Calculated properties

* Al₂CS in P4̄m2: PBEsol on HSE06 bands + spin-orbit coupling spherically averaged electron mobility μn (300 K) 825.9 cm²/Vs, basal-plane component of the electron mobility tensor at 300 K 817.6 cm²/Vs, electron mobility along the c axis at 300 K 842.4 cm²/Vs, μh (300 K, directional average) 167.5 cm²/Vs, in-plane (ab) hole mobility at 300 K 112.7 cm²/Vs, c-axis hole mobility at 300 K 277.1 cm²/Vs
* GaAlAsSb in P3m1, -3.6% biaxial strain in the (0001) plane: PBEsol on HSE06 bands + spin-orbit coupling (remark: doubtful) spherically averaged electron mobility μn (300 K) 269.0 cm²/Vs, mean electron mobility in the plane of strain at 300 K 235.4 cm²/Vs, electron drift mobility at 300 K, perpendicular to the strain plane 336.4 cm²/Vs, μh (300 K, directional average) 1502 cm²/Vs, mean in-plane hole mobility at 300 K (plane of strain) 2108 cm²/Vs, hole mobility μh normal to the plane of strain at 300 K 290.5 cm²/Vs
* B₂NP in Pmc2₁, -3.6% biaxial strain in the (100) plane: PBEsol on HSE06 bands + spin-orbit coupling (remark: doubtful) spherically averaged electron mobility μn (300 K) 689.7 cm²/Vs, mean electron mobility in the plane of strain at 300 K 311.9 cm²/Vs, electron drift mobility at 300 K, perpendicular to the strain plane 1445 cm²/Vs, μh (300 K, directional average) 844.0 cm²/Vs, mean in-plane hole mobility at 300 K (plane of strain) 456.2 cm²/Vs, hole mobility μh normal to the plane of strain at 300 K 1620 cm²/Vs
* SnGeSi4 in P3m1: PBEsol on HSE06 bands + spin-orbit coupling spherically averaged electron mobility μn (300 K) 840.6 cm²/Vs, basal-plane component of the electron mobility tensor at 300 K 888.8 cm²/Vs, electron mobility along the c axis at 300 K 744.1 cm²/Vs, μh (300 K, directional average) 2201 cm²/Vs, in-plane (ab) hole mobility at 300 K 3042 cm²/Vs, c-axis hole mobility at 300 K 520.5 cm²/Vs
* PtSeO4 in I-4: PBEsol on HSE06 bands + spin-orbit coupling spherically averaged electron mobility μn (300 K) 114.6 cm²/Vs, basal-plane component of the electron mobility tensor at 300 K 135.1 cm²/Vs, electron mobility along the c axis at 300 K 73.70 cm²/Vs
* 4H-SnS2 in P63mc, -3.6% uniaxial strain along [11-20]: PBEsol on HSE06 bands + spin-orbit coupling spherically averaged electron mobility μn (300 K) 105.5 cm²/Vs, electron mobility parallel to the applied stress at 300 K 96.96 cm²/Vs, average electron mobility perpendicular to the stress at 300 K 109.7 cm²/Vs, μh (300 K, directional average) 36.41 cm²/Vs, μh along the stress axis at 300 K 85.34 cm²/Vs, mean transverse hole mobility μh (⊥ loading axis, T = 300 K) 11.95 cm²/Vs; vs observed: SnS2 (P-3m1): electron mobility 18 cm²/(V s) (Hall mobility, n-type)
* Li₂Ba₂PAs in P6̄m2: PBEsol on HSE06 bands + spin-orbit coupling spherically averaged electron mobility μn (300 K) 61.78 cm²/Vs, basal-plane component of the electron mobility tensor at 300 K 55.20 cm²/Vs, electron mobility along the c axis at 300 K 74.95 cm²/Vs, μh (300 K, directional average) 56.91 cm²/Vs, in-plane (ab) hole mobility at 300 K 61.30 cm²/Vs, c-axis hole mobility at 300 K 48.13 cm²/Vs
* BaSrAuAs in F4̄3m: PBEsol on HSE06 bands + spin-orbit coupling spherically averaged electron mobility μn (300 K) 425.5 cm²/Vs, μh (300 K, directional average) 147.2 cm²/Vs
* HfZrRh₂P₂ in R3m: PBEsol on HSE06 bands + spin-orbit coupling spherically averaged electron mobility μn (300 K) 168.5 cm²/Vs, basal-plane component of the electron mobility tensor at 300 K 168.0 cm²/Vs, electron mobility along the c axis at 300 K 169.5 cm²/Vs, μh (300 K, directional average) 184.7 cm²/Vs, in-plane (ab) hole mobility at 300 K 181.2 cm²/Vs, c-axis hole mobility at 300 K 191.7 cm²/Vs
* ordered MgS₀.₅Se₀.₅ in P4̄m2, -1.2% uniaxial strain along [001]: PBEsol on HSE06 bands + spin-orbit coupling spherically averaged electron mobility μn (300 K) 237.8 cm²/Vs, electron mobility parallel to the applied stress at 300 K 243.3 cm²/Vs, average electron mobility perpendicular to the stress at 300 K 235.1 cm²/Vs, μh (300 K, directional average) 13.41 cm²/Vs, μh along the stress axis at 300 K 9.467 cm²/Vs, mean transverse hole mobility μh (⊥ loading axis, T = 300 K) 15.38 cm²/Vs
* TiSi3C4 in Amm2, +2.25% uniaxial strain along [010]: PBEsol on HSE06 bands + spin-orbit coupling spherically averaged electron mobility μn (300 K) 595.3 cm²/Vs, electron mobility parallel to the applied stress at 300 K 430.4 cm²/Vs, average electron mobility perpendicular to the stress at 300 K 677.8 cm²/Vs
* Al₃PAs₂ in I4̄m2: PBEsol on HSE06 bands + spin-orbit coupling spherically averaged electron mobility μn (300 K) 493.8 cm²/Vs, basal-plane component of the electron mobility tensor at 300 K 485.4 cm²/Vs, electron mobility along the c axis at 300 K 510.6 cm²/Vs, μh (300 K, directional average) 184.7 cm²/Vs, in-plane (ab) hole mobility at 300 K 192.3 cm²/Vs, c-axis hole mobility at 300 K 169.4 cm²/Vs
* In₂BP₃ in I4̄m2, -1.5% biaxial strain in the (001) plane: PBEsol on HSE06 bands + spin-orbit coupling spherically averaged electron mobility μn (300 K) 153.4 cm²/Vs, mean electron mobility in the plane of strain at 300 K 203.2 cm²/Vs, electron drift mobility at 300 K, perpendicular to the strain plane 53.92 cm²/Vs, μh (300 K, directional average) 295.4 cm²/Vs, mean in-plane hole mobility at 300 K (plane of strain) 292.2 cm²/Vs, hole mobility μh normal to the plane of strain at 300 K 301.8 cm²/Vs
* RbNaMg₂As₂ in P4mm: PBEsol on HSE06 bands + spin-orbit coupling spherically averaged electron mobility μn (300 K) 295.7 cm²/Vs, basal-plane component of the electron mobility tensor at 300 K 331.2 cm²/Vs, electron mobility along the c axis at 300 K 224.6 cm²/Vs, μh (300 K, directional average) 17.24 cm²/Vs, in-plane (ab) hole mobility at 300 K 24.53 cm²/Vs, c-axis hole mobility at 300 K 2.653 cm²/Vs
* BeS in P42/mnm, -0.5% uniaxial strain along [001]: PBEsol on HSE06 bands + spin-orbit coupling spherically averaged electron mobility μn (300 K) 389.3 cm²/Vs, electron mobility parallel to the applied stress at 300 K 349.2 cm²/Vs, average electron mobility perpendicular to the stress at 300 K 409.3 cm²/Vs, μh (300 K, directional average) 112.6 cm²/Vs, μh along the stress axis at 300 K 78.67 cm²/Vs, mean transverse hole mobility μh (⊥ loading axis, T = 300 K) 129.5 cm²/Vs
* indium monosulfide (InS) in Pnnm, -1.6% biaxial strain in the (001) plane: PBEsol on HSE06 bands + spin-orbit coupling spherically averaged electron mobility μn (300 K) 129.0 cm²/Vs, mean electron mobility in the plane of strain at 300 K 143.2 cm²/Vs, electron drift mobility at 300 K, perpendicular to the strain plane 100.8 cm²/Vs, μh (300 K, directional average) 77.60 cm²/Vs, mean in-plane hole mobility at 300 K (plane of strain) 77.22 cm²/Vs, hole mobility μh normal to the plane of strain at 300 K 78.35 cm²/Vs; vs observed: unstrained InS (Pnnm): electron mobility 50 cm²/(V s) (single crystal, 295 K, Hall mobility, Hall effect)